DFT results

compound, symmetry, functional, remark, result, lab value
GaTa4Te4Se4, F-43m, PBE, -, ρ_calc 8.45 g/cm3; decomposition energy ΔEd (compound minus competing phases) 171 meV per atom; cohesive energy 4.67 eV per atom; DOS at EF 0.54 per eV per atom, -
kuramite Cu3SnS4, -, r2SCAN, -, heat of formation -0.44 eV per atom, -
copper titanium sulfide Cu4TiS4, Cmc21, PBE, -, heat of formation -0.61 eV per atom, -
calcium tin fluoride CaSnF6, R-3, r2SCAN+rVV10, -, magnetic moment 0.00 μB per atom, -
cesium rubidium sulfide CsRbS, F-43m, G0W0 with the Bethe-Salpeter equation (from r2SCAN), "estimated for the indirect exciton, with the direct one at 3.46 eV", calculated Eg^opt (G0W0+BSE) 2.98 eV, -
monoclinic CuF2, -, r2SCAN, -, calculated energy band gap 1.37 eV, -
RbScSiO4, P31c, r2SCAN, -, magnetic moment 0.00 μB per atom, -
KNaAg2O4, Pmmn, r2SCAN, -, magnetic moment 0.00 μB per atom, -
ordered K0.5Na0.5LaO2, I-4m2, r2SCAN, -, volume 17.3 A^3/atom, -
CsPbIO6, P312, "an optimally tuned hybrid (PBE-based, with a spin-orbit correction)", -, calculated Eg^dir − Eg (optimally tuned hybrid) 0.11 eV, -
cubic BiMn7O12, -, PBEsol+DMFT at 600 K, -, share of the density of states projected onto magnetic ions at the poorer gap edge in dynamical mean-field theory (0 if there is no gap or a wide band sets it) 0.0 %; average long-lived magnetic moment of the Mn atoms from DMFT 3.9 μB, -
niobium vanadium sulfide Nb3VS6, P6322, r2SCAN+rVV10, -, heat of formation -1.43 eV per atom, -
manganese iron cobalt silicide Mn4Fe4Co7Si5, R3m, r2SCAN, -, ρ_calc 7.53 g/cm3; decomposition energy ΔEd (compound minus competing phases) 23 meV per atom; cohesive energy 4.79 eV per atom; DOS at EF 0.40 per eV per atom, -
rutile MgF2, -, PBE, -, magnetic moment 0.00 μB per atom, -
lithium calcium lutetium oxide LiCa2LuO4, Fmm2, r2SCAN, -, volume 12.8 A^3/atom, -
Sc3Mn3Co10Ni2 intermetallic, Cm, r2SCAN, -, volume 12.9 A^3/atom, -
β1-V2H, -, PBE, -, heat of formation -0.14 eV per atom, -
rubidium mercury fluoride RbHgF4, I41/a, r2SCAN, -, magnetic moment 0.00 μB per atom, -
Pt2CoGa intermetallic, I4/mmm, r2SCAN, -, volume 13.9 A^3/atom, -
InAsF6, R-3m, HSE06, -, calculated minimum direct band gap 5.40 eV; ρ_calc 3.73 g/cm3; decomposition energy ΔEd (compound minus competing phases) 254 meV per atom, -
Sr3V2O8, R-3m, HSE06, -, calculated minimum direct band gap 5.48 eV, "optical gap 3.75 eV (powder, diffuse reflectance edge)"
NaMn2HO2, Cc, HSE06, -, calculated energy band gap 3.38 eV, -
V3Cr2C4, Cmcm, PBE, -, shear modulus of elasticity 153 GPa; Young's modulus 388 GPa, -
Y2ScVO6, P21/c, PBE, -, ρ_calc 5.16 g/cm3; decomposition energy ΔEd (compound minus competing phases) 50 meV per atom; cohesive energy 6.86 eV per atom, -